Computed values

| Crystal | Space group | Functional | Remark | Formation energy [eV atom⁻¹] | observed |
|---|---|---|---|---|---|
| alpha-Li2IrO3 | C2/m, no. 12 | r2SCAN+rVV10 | - | -1.57 | - |
| cubic Sb2O3 | - | MS2 | - | -1.30 | formation enthalpy = -708.8 kJ/mol (cubic, 298 K) |
| HoMnO3 | P63cm, no. 185 | vdW-DF3-opt2 | - | -2.89 | - |
| ErPt2 | Fd-3m | DFT-LDA | - | -1.15 | formation enthalpy = -323.3 kJ/mol (powder, direct synthesis calorimetry) |
| YB6 | Pm-3m, no. 221 | PBE0 | - | -0.42 | - |
| SrZrO3 | Pnma | GGA-PBEsol | - | -3.38 | formation enthalpy = -1767.3 kJ/mol (298 K) |
| B1 LaSb | - | r2SCAN, corrected for spin-orbit coupling | - | -1.54 | formation enthalpy = -70.8 kcal/mol (NaCl type) |
| antifluorite Li2S | - | GGA-PBEsol | - | -1.36 | formation enthalpy = -106.7 kcal/mol (298 K) |
| SnF4 | I4/mmm, no. 139 | rev-vdW-DF2 | - | -2.45 | formation enthalpy = -1171 kJ/mol |
| Ba4Ga4SnSe12 | P-421c, no. 114 | r2SCANh | - | -1.44 | - |
| InBr3 | C2/m, no. 12 | MACE-MPA-0 (a learned potential that was trained on PBE), at its own relaxed structure and not DFT's | - | -0.84 | formation enthalpy = -428.9 kJ/mol (298 K) |
| Pb5Ge3O11 | P3, no. 143 | revPBE+D3 | D3 may have made this false | -1.39 | - |
| B2 HfRh | - | HSE | - | -0.98 | formation enthalpy = -191.6 kJ/mol (experimental value quoted from Topor and Kleppa) |
| AlB2-type ScB2 | P6/mmm | rev-vdW-DF2 | - | -0.89 | formation enthalpy = -307 kJ/mol (298 K, solute-solvent drop calorimetry) |
| matlockite-type BaClF | - | DFT-LDA | - | -3.54 | - |
| montebrasite (LiAl(PO4)(OH)) | - | revPBE+D3 | - | -2.31 | - |